First-principles data

Calculations on monoclinic C2H6Hg [P2_1/c] with ωB97X yield a calculated minimum direct band gap of 9.854 eV.
Calculations on La2PdZnP2O2 [P-4m2] with LAK yield an electronic density of states near the Fermi level (within about 0.2 eV) of 0.436 states/eV per atom.
With HSE06, we obtain for cubic CoIr [Pm-3m] (remark: not the ground state) an electronic density of states near the Fermi level (within about 0.2 eV) of 0.302 states/eV per atom, a spin polarization ratio near the Fermi energy of -64.14 %, a GH of 118.1 GPa, an isotropic Young's modulus in the Voigt–Reuss–Hill (VRH) scheme of 307.2 GPa, an elastic constant C11 of 339.1 GPa and an elastic constant C12 of 215.2 GPa.
With HSE06+D3, we obtain for hexagonal antimony pentachloride [P6_3/mmc] a length of lattice vector a of 7.550 angstrom, a lattice parameter c of 8.034 angstrom, a density of 2.503 g cm⁻³ and a nearest-neighbor distance averaged over all atoms of 2.312 angstrom. As measured, it has a = 7.49, c = 8.01 Å (hexagonal).
Calculations on tetragonal Pt4MnY2As3 [P-4m2] with mBEEF (remark: doubtful: it includes the strain energy of another functional's geometry) yield a ΔHf of -0.98 eV/atom.
Calculations on orthorhombic Tl2SbBi [Ima2] with PBEsol yield a ΔHf of 0.20 eV/atom.
With OFR2, we obtain for V2P [Pnma] an electronic density of states near the Fermi level (within about 0.4 eV) of 0.781 states/eV per atom.
With r²SCAN, we obtain for CdSe [Fm-3m] (-0.75% uniaxial strain along [001]) a density of 6.920 g cm⁻³, a nearest-neighbor distance averaged over all atoms of 2.824 angstrom, a minimum distance from Cd to its nearest neighbors of 2.824 angstrom, a distance from cadmium to the furthest atom in its first coordination sphere of 2.851 angstrom and an average Poisson strain of 0.209 %. In experiments on unstrained CdSe (hexagonal, P63mc), the density is 5.67 g/cm³.
Calculations on AlB2-type molybdenum diboride with PET-OMat-S (machine-learned potential) yield a bulk modulus B0 of 281 GPa. Measurements on it find a bulk modulus of 317 GPa (powder, synchrotron XRD in a diamond anvil cell to 32.1 GPa).
With SCAN+rVV10, we obtain for monoclinic AlIn2P3 [C2/m] a R(589 nm) of 50.35 %, a refractive index n (λ = 589 nm) of 3.938, an optical extinction coefficient at a wavelength of 589 nm of 2.710, a refractive index n (λ = 193 nm) of 1.113 and an optical extinction coefficient at a wavelength of 193 nm of 2.457.
With HSE06, we obtain for monoclinic GaAgMg2Te3Se [Cm] (Cm chemical order, 67% hetero-pairs) a calculated band gap of 2.17 eV.
With RS-DDH, we obtain for rhombohedral Ge2S3H2 [R-3] (4.5 GPa) a calculated minimum direct band gap of 3.476 eV.